Ti3Al3La5O18 (C2/m) by DFT-HSE06 -> calculated energy gap 4.85 eV
ThSr2As2Se (P-3m1) by DFT-HSE06 -> calculated energy gap 1.20 eV
LiSn2O3(OH)3 (Cm) by DFT-HSE06 -> calculated energy gap 4.75 eV
BeHg3Se4 (I-42m) by DFT-HSE06 -> calculated energy gap 0.80 eV
GdPb15AsS15 (R-3m) by DFT-HSE06 -> calculated energy gap 0.61 eV
Mn3ZnGa4 (P4/mmm) by DFT-r2SCAN -> calculated energy gap 0.00 eV
YGd3O6 (R-3) by DFT-HSE06 -> calculated energy gap 5.52 eV
AlBeNaTe3 (C2/c) by DFT-HSE06 -> calculated energy gap 2.52 eV
SnBa2Te4 (P21/m) by G0W0 with spin-orbit coupling -> calculated energy gap 1.57 eV
ordered InAs0.25P0.75 (I-42m) by DD-RSH-CAM with spin-orbit coupling -> calculated energy gap 1.15 eV
Nb5Ti14O4N17 (P-1) by DFT-r2SCAN -> calculated energy gap 0.00 eV
rock-salt MnO (Fm-3m) by DFT-r2SCAN -> calculated energy gap 1.72 eV; vs lab value: band gap 4.1 eV (powder, O K-edge x-ray emission and absorption)